{"formula": "AlGaN2", "sg": "P4/mmm", "xc": "HSE06@PBE", "calculated VBM–CBM gap [eV]": 2.36}
{"formula": "3R-WS2", "sg": "#160", "case": "sheet, 2-layer slab", "experiment": "WS2 (R3m): ionisation energy 5.74 eV (film, 1 layer)", "xc": "optB88-vdW", "remark": "doubtful", "E_vac − E_VBM [eV]": 5.48}
{"formula": "VO2", "case": "(001) film, with a thickness of about 7 Å", "xc": "revPBE", "calculated VBM–CBM gap [eV]": 0.00}
{"formula": "CsInSe3", "sg": "P21/c", "xc": "DFT-LDA", "remark": "doubtful: it includes the strain energy of another functional's geometry", "ΔH_f [eV per atom]": -0.70}
{"formula": "scrutinyite (PbO2)", "case": "neutral Pb vacancy (V_Pb), supercell of 24 atoms, under lead-rich conditions", "xc": "GGA-PBEsol", "defect formation energy [eV]": 9.75}
{"formula": "WMoSe2Te2", "sg": "#156", "case": "neutral Mo-on-Te antisite defect (Mo_Te) (next to 3 Mo), supercell of 24 atoms", "xc": "HSE06 hybrid DFT", "remark": "doubtful: the step to a band edge, which was taken from another method's bands, may not hold here", "calculated widest gap in the density of states around E_F [eV]": 0.622, "calculated energy of the lowest unoccupied state relative to the highest occupied state [eV]": 0.622}
{"formula": "Li5SbO5", "sg": "C2/m", "case": "neutral Li vacancy (site 1 of 3), 44-atom cell", "xc": "GGA-PBEsol", "remark": "doubtful: the moment doesn't fit the electron count, so bands are partly filled on this k-mesh", "total spin moment per cell [Bohr magnetons]": 0.889, "largest atomic spin magnetic moment [Bohr magnetons]": 0.089}
{"formula": "Cu3Au-type PdAu3", "case": "neutral Au vacancy (V_Au), supercell of 32 atoms, under gold-rich conditions", "xc": "SevenNet-0 (machine-learned potential)", "defect formation energy [eV]": 0.67}
{"formula": "Mg2Sn2As3", "sg": "#160", "case": "neutral Mg-on-Sn antisite defect (Mg_Sn) (6-fold site), 28-atom supercell, elemental reference states", "xc": "r2SCAN meta-GGA", "remark": "doubtful: it includes the strain energy of another functional's geometry", "defect formation energy [eV]": -1.24}
{"formula": "Cd4ZnTe5(100) slab", "sg": "#44", "case": "t_film = 4.6 Å", "xc": "GGA-PBE", "mean nearest-neighbour distance [angstrom]": 2.709, "z_max − z_min of the slab's atomic positions [angstrom]": 2.933, "minimum nearest-neighbour distance [angstrom]": 2.588}
{"formula": "Mg2Cd2HgTe2Se3", "sg": "P1", "xc": "r2SCAN meta-GGA", "calculated VBM–CBM gap [eV]": 1.38}
{"formula": "InSbSe3", "sg": "R3m", "case": "sheet, 1 layer", "xc": "PET-MAD-S 1.6+D3(BJ) (machine-learned potential)", "cleaving energy [J m⁻²]": 0.40}
{"formula": "ZnSiAsBi", "sg": "#160", "xc": "PET-OMAD-S (machine-learned potential)", "remark": "without LO-TO splitting", "highest Γ-point phonon frequency [cm-1]": 405}
{"formula": "In3GaP4(010) slab", "sg": "#8", "case": "t_film = 10.2 Å", "experiment": "In0.75Ga0.25P (P63mc): band gap 1.6 eV (nanostructure, 10 K, photoluminescence assigned to band-to-band emission)", "xc": "HSE06 hybrid DFT", "calculated E_g^dir [eV]": 1.981}
{"formula": "CaSeS", "sg": "#9", "case": "neutral S vacancy (V_S), supercell of 24 atoms", "xc": "r2SCAN meta-GGA", "calculated widest gap in the density of states around E_F [eV]": 1.224, "calculated energy of the lowest unoccupied state relative to the highest occupied state [eV]": 1.224}
{"formula": "Ba2Pd4BiAs3", "sg": "I4mm", "xc": "rVV10", "remark": "doubtful: it includes the strain energy of another functional's geometry", "ΔH_f [eV per atom]": -0.62}
{"formula": "AuBr", "sg": "#138", "case": "sheet, 3-layer slab", "xc": "PBE0@PBE", "E_vac − E_VBM [eV]": 6.15}
{"formula": "TaWMoSi6", "sg": "#42", "xc": "WC", "remark": "doubtful: the average over energy may be far from the value at the Fermi level itself, and can even change the other way", "DOS near E_F (about ±0.4 eV) [states/eV per atom]": 0.253}
{"formula": "Cd2AsCl(11-20) slab", "sg": "#156", "case": "t_film = 8.9 Å", "xc": "HSE06 hybrid DFT", "calculated VBM–CBM gap [eV]": 1.44}
{"formula": "HfVS4", "case": "sheet", "xc": "BLYP", "magnetic moment per atom [μB per atom]": 0.17}
{"formula": "AgSe(110) slab", "sg": "#216", "case": "t_film = 6.3 Å", "xc": "PW91", "remark": "doubtful: it includes the strain energy of another functional's geometry", "surface energy σ [J m⁻²]": 0.31}
{"formula": "Mg2SiO4", "sg": "Fd-3m", "case": "Al substituting for Si, 1 in 4", "xc": "GGA-PBEsol", "total spin moment per cell [Bohr magnetons]": 0.999, "largest atomic spin magnetic moment [Bohr magnetons]": 0.120}
{"formula": "delafossite CuAlO2", "sg": "R-3m", "xc": "TPSS", "calculated widest gap in the density of states around E_F [eV]": 1.951, "calculated energy of the lowest unoccupied state relative to the highest occupied state [eV]": 1.951}
{"formula": "CdBiO2Br", "sg": "P21/m", "case": "(010) surface, 4.2 Å film", "xc": "GGA-PBEsol", "mean nearest-neighbour distance [angstrom]": 2.205, "z_max − z_min of the slab's atomic positions [angstrom]": 2.954, "minimum nearest-neighbour distance [angstrom]": 2.070}